Simulation summary

MS-B86bl predicts that MoPt3 [Pmmm] has an electronic DOS in a window of about ±0.2 eV centered on the Fermi energy of 0.661 states/eV per atom, a mean magnitude of the group velocity on the Fermi surface of 5.699 10⁵ m/s and an energy relative to the Pmmn phase of 32.60 meV atom⁻¹.
WC predicts that tetragonal Pd2AuTl [No. 123] (remark: doubtful: it includes the strain energy of another functional's geometry) has an E − E(Fm-3m ordering) of 34.03 meV atom⁻¹.
r2SCAN predicts that Bi2YS4Cl [C2/m] (on the lattice of Bi2InS4Cl) has a B0 of 31 GPa.
EAM (force field) gives MoPd4Ag [Pmmm] (+2.4% biaxial strain in the (010) plane) a strain energy Es of 4.457 meV atom⁻¹ and a mean biaxial stress (tension positive) of 1.718 GPa.
PBEsol+D3(BJ) gives rock-salt RbF [Fm-3m] (+2% uniaxial strain along [001]) a strain energy Es of 1.565 meV atom⁻¹ and a uniaxial stress σ (positive in tension) of 1.217 GPa.
r2SCAN gives tetragonal Pt4Ag2InGa [No. 123] (+2% isotropic strain within the (001) plane) a lattice parameter a of 3.003 Å, a c of 29.02 Å, a density of 14.98 g/cm3, a nearest-neighbor distance averaged over all atoms of 2.749 Å, a minimum distance from Ag to its nearest neighbors of 2.871 Å and a longest Ag bond length in the first coordination shell of 3.003 Å.
optPBE-vdW predicts that monoclinic CeBiO2Te [No. 11] has an electronic DOS in a window of about ±0.2 eV centered on the Fermi energy of 1.347 states/eV per atom, a spin polarization ratio near the Fermi energy of 88.43 % and a maximum local spin moment of 0.833 μ_B.
HSE06 predicts that monoclinic CuNb2O6 [No. 12] (remark: not the ground state) has a maximum local spin moment of 0.786 μ_B.
LDA predicts that Pd5Cu4 [I4/mmm] (+2% biaxial strain in the (100) plane) has an electronic DOS in a window of about ±0.2 eV centered on the Fermi energy of 0.784 states/eV per atom.
LAK gives wurtzite CdSe [No. 186] (under +2.25% shear between [0001] and [11-20]) a calculated Eg (direct) of 1.243 eV. Experimentally, unstrained CdSe (P63mc) has a band gap of 1.74 eV (300 K).
r2SCAN gives monoclinic CsSbH [No. 12] an electron effective mass m* of 0.52 m₀.
MACE-MPA-0 (machine-learned potential) gives tetragonal WRuCu [No. 107] a volume per atom of 13.7 Å³ per atom.
r2SCAN+rVV10 gives trigonal Hf2WSe3Te3 [No. 156] (remark: doubtful: two programs disagree under rev-vdW-DF2) a c of 19.61 Å.
r2SCAN gives rhombohedral LaYO3 [No. 148] an electron effective mass m* of 0.64 m₀.
MACE-MPA-0 (machine-learned potential) gives tetragonal Y6Fe4AgAu [No. 139] (remark: without LO-TO splitting) a top zone-centre optical mode of 144 1/cm.
PBEsol gives monoclinic Au4CoSn2S7 [No. 5] (remark: not the ground state; doubtful: the gap is so narrow that the bands may be inverted) an electron effective mass m* of 1.26 m₀.
PBEsol gives hexagonal FeNi7 [No. 187] a GH of 93.90 GPa, an isotropic Young's modulus in the Voigt–Reuss–Hill (VRH) scheme of 247.5 GPa, an elastic tensor component C11 of 373.1 GPa, an elastic tensor component C12 of 168.0 GPa, an elastic tensor component C13 of 137.2 GPa and an elastic tensor component C33 of 406.0 GPa.
r2SCAN+D3(BJ) gives tetragonal AgAlSe2 [No. 115] (-1.5% isotropic strain within the (001) plane) a calculated energy gap of 1.41 eV. In the lab, unstrained AgAlSe2 (I-42d) shows a band gap of 2.55 eV.
PBEsol predicts that rhombohedral AgInSTe [No. 160] has a formation energy from the elements of -0.21 eV per atom.
HSE06 predicts that monoclinic RbKOsO2F4 [No. 8] (at p = 16 GPa) has a lattice parameter a of 9.210 Å, a lattice parameter b of 5.678 Å, a c of 4.290 Å, a density of 6.259 g/cm3, a nearest-neighbor distance averaged over all atoms of 2.019 Å and a minimum distance from K to its nearest neighbors of 2.579 Å.
r2SCAN predicts that trigonal W2ZrS2Se4 [No. 156] (remark: doubtful: it includes the strain energy of another functional's geometry) has a formation energy from the elements of -0.85 eV per atom.
r2SCAN+rVV10 gives tetragonal Ta5Te2 [No. 139] a calculated energy gap of 0.00 eV.
PBEsol gives tetragonal MgCd4O5 [No. 87] an electronic DOS in a window of about ±0.2 eV centered on the Fermi energy of 0.138 states/eV per atom.
r2SCAN gives cubic ScIn3N4 [No. 215] a GH of 50.91 GPa, an isotropic Young's modulus in the Voigt–Reuss–Hill (VRH) scheme of 136.4 GPa, an elastic tensor component C11 of 178.2 GPa, an elastic tensor component C12 of 123.2 GPa and an elastic tensor component C44 of 76.83 GPa.